DFT results

Crystal  Space group  System  Method  Remark  Calculated E$_{gap}$ [eV]  observed
ZrTiO$_4$ (zirconium titanate)  Pmmm  superlattice period 1 + 1  HSE06  -  3.46  ZrTiO4 (alloy, Pbcn): band gap = 3.65 eV (diffuse reflectance at room temperature)
Li$_2$RbSeTeTl  Pm  superlattice period 2 + 2  CAM-B3LYP  -  4.50  -
LaI$_3$ (lanthanum triiodide)  P6$_3$/m  -  PBEsol  -  2.22  LaI3 (Cmcm): band gap = 3.3 eV
HHoO  F$\bar{4}$3m  -  PBE0  doubtful: the k-points may have missed a band edge, or a crossing of bands  5.68  -
Hf$_2$S$_2$Se$_5$Sn$_2$Te  P3m1  superlattice period 4 + 4  r²SCAN+D3(BJ)  -  0.00  -
BiCdNSr$_2$  P4/mmm  -  HSE06  -  0.00  -
SSeZn$_2$  P3m1  superlattice period 2 + 2  GLLB-SC  -  2.57  -
cubic lanthanum aluminum oxide  Pm$\bar{3}$m  -  DSH  -  5.74  LaAlO3 (perovskite): band gap = 5.6 eV (d-state bandgap)
Al$_2$K$_2$S$_3$Se  Cm  -  HSE06  -  2.92  -
MoAs$_2$ (molybdenum diarsenide)  P6$_3$/mmc  -  HSE06  -  0.00  MoAs2 (C2/m): band gap = 0 eV (a metal, no gap)
CMoV  P3m1  superlattice period 3 + 3  v2-sregTM  -  0.00  CMoV (hexagonal): band gap = 0 eV (a metal, no gap)
GdVO4  I41/amd  -  HSE06  -  4.46  -